According to BLYP, half-Heusler ZrNiSn in F-43m has an elastic tensor component C33 of 201 GPa, an elastic tensor component C44 of 59.6 GPa and an elastic tensor component C66 of 59.6 GPa.

According to optB88-vdW, orthorhombic GdFeO3 has an elastic tensor component C33 of 262 GPa, an elastic tensor component C44 of 79.6 GPa and an elastic tensor component C66 of 103 GPa.

According to revPBE, C15 ZrCr2 in Fd-3m has an elastic tensor component C33 of 242 GPa, an elastic tensor component C44 of 58.8 GPa and an elastic tensor component C66 of 58.8 GPa.

According to RPBE, NaCl-type CaSe has an elastic tensor component C33 of 91.3 GPa, an elastic tensor component C44 of 26.3 GPa and an elastic tensor component C66 of 26.3 GPa.

At the DFT (LDA) level, corundum-type Ti2O3 shows an elastic tensor component C33 of 354 GPa, an elastic tensor component C44 of 99.9 GPa and an elastic tensor component C66 of 87.8 GPa.

According to rev-vdW-DF2, hexagonal La2O3 in P-3m1 has an elastic tensor component C33 of 131 GPa, an elastic tensor component C44 of 63.8 GPa and an elastic tensor component C66 of 41.4 GPa.

According to optB88-vdW, CaCu5-type LaNi5 in P6/mmm has an elastic tensor component C33 of 259 GPa, an elastic tensor component C44 of 60.2 GPa and an elastic tensor component C66 of 46.0 GPa. In experiments on it, the C33 is 230 GPa (hexagonal) and the C44 is 59.9 GPa (hexagonal).

According to vdW-DF3-opt2, rock-salt EuS in Fm-3m has an elastic tensor component C33 of 159 GPa, an elastic tensor component C44 of 28.8 GPa and an elastic tensor component C66 of 28.8 GPa. Measurements on it find a C44 of 27.3 GPa (cubic, 77 K).

At the r2SCAN0 level, orthorhombic EuMnO3 shows an elastic tensor component C33 of 280 GPa, an elastic tensor component C44 of 106 GPa and an elastic tensor component C66 of 99.2 GPa.

According to r2SCAN0, InNbO4 in P2/c has an elastic tensor component C33 of 324 GPa, an elastic tensor component C44 of 76.9 GPa and an elastic tensor component C66 of 66.6 GPa.

According to vdW-DF-cx, K2NiF4-type Sr2RuO4 has an elastic tensor component C33 of 253 GPa, an elastic tensor component C44 of 63.8 GPa and an elastic tensor component C66 of 61.1 GPa. As measured, it has a C33 of 257.2 GPa (tetragonal layered perovskite, single crystal, 4 K, resonant ultrasound spectroscopy), a C44 of 65.7 GPa (300 K, resonant ultrasound spectroscopy) and a C66 of 65.5 GPa (tetragonal layered perovskite, single crystal, 4 K, resonant ultrasound spectroscopy).

At the vdW-DF3-opt2 level, CdSb-type ZnSb shows an elastic tensor component C33 of 90.9 GPa, an elastic tensor component C44 of 19.2 GPa and an elastic tensor component C66 of 31.5 GPa.

At the revPBE level, smithsonite (ZnCO3) in R-3c shows an elastic tensor component C33 of 130 GPa, an elastic tensor component C44 of 29.1 GPa and an elastic tensor component C66 of 50.9 GPa.

At the rev-vdW-DF2 level, MnSiO3 in P21/c shows an elastic tensor component C33 of 234 GPa, an elastic tensor component C44 of 52.2 GPa and an elastic tensor component C66 of 39.2 GPa.

At the r2SCANh level, Mo in Im-3m shows an elastic tensor component C33 of 520 GPa, an elastic tensor component C44 of 117 GPa and an elastic tensor component C66 of 117 GPa. In the lab, Mo (Im-3m) shows a C44 of 109.2 GPa (single crystal, 273 K).

At the vdW-DF2 level, rutile SnO2 in P4_2/mnm shows an elastic tensor component C33 of 333 GPa, an elastic tensor component C44 of 77.9 GPa and an elastic tensor component C66 of 165 GPa. As measured, it has a C33 of 449.6 GPa (cassiterite (rutile structure), 298 K), a C44 of 103.7 GPa (single crystal) and a C66 of 207 GPa (single crystal, ultrasonic pulse superposition).

According to revPBE, orthorhombic BiMn2O5 in Pbam has an elastic tensor component C33 of 236 GPa, an elastic tensor component C44 of 68.0 GPa and an elastic tensor component C66 of 60.7 GPa.

According to vdW-DF-cx, cubic KTaO3 has an elastic tensor component C33 of 452 GPa, an elastic tensor component C44 of 100 GPa and an elastic tensor component C66 of 100 GPa. In the lab, it shows a C44 of 99 GPa (cubic perovskite, single crystal, Brillouin scattering).

According to vdW-DF3-opt2, ZnAl2O4 spinel has an elastic tensor component C33 of 288 GPa, an elastic tensor component C44 of 141 GPa and an elastic tensor component C66 of 141 GPa. Experimentally, ZnAl2O4 (Fd-3m) has a C44 of 139 GPa (spinel, single crystal, 298 K, Brillouin scattering).

According to r2SCANh, thenardite-type Cd2SiO4 has an elastic tensor component C33 of 298 GPa, an elastic tensor component C44 of 25.2 GPa and an elastic tensor component C66 of 43.5 GPa.

According to AM05, chalcopyrite ZnSnP2 in I-42d has an elastic tensor component C33 of 110 GPa, an elastic tensor component C44 of 54.1 GPa and an elastic tensor component C66 of 53.9 GPa.

At the r2SCANh level, LiCaAlF6 in P-31c shows an elastic tensor component C33 of 114 GPa, an elastic tensor component C44 of 54.4 GPa and an elastic tensor component C66 of 39.8 GPa.

According to vdW-DF-cx, rock-salt ZrC in Fm-3m has an elastic tensor component C33 of 498 GPa, an elastic tensor component C44 of 153 GPa and an elastic tensor component C66 of 153 GPa. In experiments on it, the C44 is 159.3 GPa (cubic, single crystal, 298 K).

According to rev-vdW-DF2, tetragonal BaMoO4 has an elastic tensor component C33 of 84.7 GPa, an elastic tensor component C44 of 28.4 GPa and an elastic tensor component C66 of 34.5 GPa.

At the optB86b-vdW level, zinc-blende CdS in F-43m shows an elastic tensor component C33 of 70.2 GPa, an elastic tensor component C44 of 23.6 GPa and an elastic tensor component C66 of 23.6 GPa.

At the DFT-PBEsol level, beta-Ga2O3 shows an elastic tensor component C33 of 328 GPa, an elastic tensor component C44 of 51.4 GPa and an elastic tensor component C66 of 91.5 GPa.

According to HSE06+D3, sursassite Mn2Al3Si3O11(OH)3 (remark: D3 may have made this false; near a switch in D3) has an elastic tensor component C33 of 298 GPa, an elastic tensor component C44 of 72.2 GPa and an elastic tensor component C66 of 95.4 GPa.

At the OFR2 level, diamond cubic Si in Fd-3m shows an elastic tensor component C33 of 162 GPa, an elastic tensor component C44 of 79.2 GPa and an elastic tensor component C66 of 79.2 GPa. As measured, it has a C33 of 166.1 GPa (single crystal, sample axes, axes 1 and 2 not cube axes, laser ultrasonics group velocity) and a C44 of 79.6 GPa (diamond, single crystal, pure).

At the DFT-PBEsol level, portlandite (Ca(OH)2) shows an elastic tensor component C33 of 48.8 GPa, an elastic tensor component C44 of 10.5 GPa and an elastic tensor component C66 of 36.1 GPa. When Ca(OH)2 (P-3m1) is measured, the C33 is 33.6 GPa (single crystal, Brillouin scattering), the C44 is 11.4 GPa (single crystal, Brillouin scattering) and the C66 is 35 GPa (portlandite, single crystal, Brillouin spectroscopy).

At the vdW-DF2 level, zinc-blende InAs shows an elastic tensor component C33 of 55.3 GPa, an elastic tensor component C44 of 27.6 GPa and an elastic tensor component C66 of 27.6 GPa. As measured, InAs (F-43m) has a C44 of 39.59 GPa (zincblende, 298 K, n-type, ultrasound).

At the BLYP level, fluorite-type AuGa2 shows an elastic tensor component C33 of 56.5 GPa, an elastic tensor component C44 of 16.8 GPa and an elastic tensor component C66 of 16.8 GPa.

At the r2SCAN+D3 level, cubic PrRu4P12 in Im-3 shows an elastic tensor component C33 of 329 GPa, an elastic tensor component C44 of 115 GPa and an elastic tensor component C66 of 115 GPa.